1. BaIrGe3 (Fmm2, orthorhombic): HSE06 cell volume per atom 21.1 A^3/atom
2. ruthenium metal, -1.5% uniaxial deformation along [0001]: TPSS density of states within about 0.2 eV of the Fermi energy 0.788 states/eV per atom, average electron speed at the Fermi level 6.573 10⁵ m/s
3. copper aluminium diselenide (P4_2/m, tetragonal): Hartree-Fock (remark: doubtful: it includes the strain energy of another functional's geometry) total energy with respect to the I-42d structure 77.77 meV per atom
4. ordered PbS0.2Te0.8 (C2/m, monoclinic): r2SCAN minimum optical phonon frequency ω_min at the Γ point (imaginary modes negative) -25.67 1/cm
5. YLu3S8 (P1, triclinic): optPBE-vdW calculated min. direct gap 2.124 eV
6. Sc2Zn2Sn (Cmmm): LDA density of states within about 0.2 eV of the Fermi energy 0.906 states/eV per atom
7. RhB2 (Pmmn, orthorhombic): PET-OMAD-S (machine-learned potential) E_form -0.19 eV per atom
8. ordered GaP0.4As0.4Sb0.2 (I-4m2, tetragonal): PET-OMat-S (machine-learned potential) cell volume per atom 23.8 A^3/atom
9. FrPtH2 (Cmcm, orthorhombic): r2SCAN density 7.495 g/cm^3, mean NN distance 2.088 Å, unit-cell parameter a 5.896 Å, b-axis lattice constant 11.76 Å, c lattice constant 5.369 Å, average bond length from Pt to its 4 closest atoms 1.773 Å
10. 4H-silicon carbide, biaxially strained by -1.5% in the (11-20) plane, cell otherwise fixed: HSE06+BSE real part of the complex refractive index at 589 nm with excitonic effects 2.677 [experimental value: unstrained SiC (4H, P63mc): refractive index = 2.6 (300 K, approximate, below the gap and above infrared absorption bands)]
11. LiAgTeBr6 (R3): optB88-vdW calculated bandgap 1.92 eV
12. VGe2 (P6222): HSE06 cell volume per atom 14.2 A^3/atom
13. ordered Mg0.8Zn0.2O (R-3m, rhombohedral), P = 3 GPa: DD-PBE0 calculated min. direct gap 6.613 eV
14. Sn2TiTe6 (C2/m, monoclinic): r2SCAN+rVV10 (remark: without LO-TO splitting) ω_max(Γ) 229 1/cm
15. CsCl-type IrAl: r2SCAN-L density of states within about 0.2 eV of the Fermi energy 0.275 states/eV per atom, average electron speed at the Fermi level 3.663 10⁵ m/s
16. BaSiN2 (I-42d, tetragonal), (110)-plane biaxial strain: +1.6%: evGW0@r2SCAN calculated bandgap 3.28 eV [experimental value: unstrained BaSiN2 (Cmce): band gap = 4.1 eV (powder, diffuse reflectance)]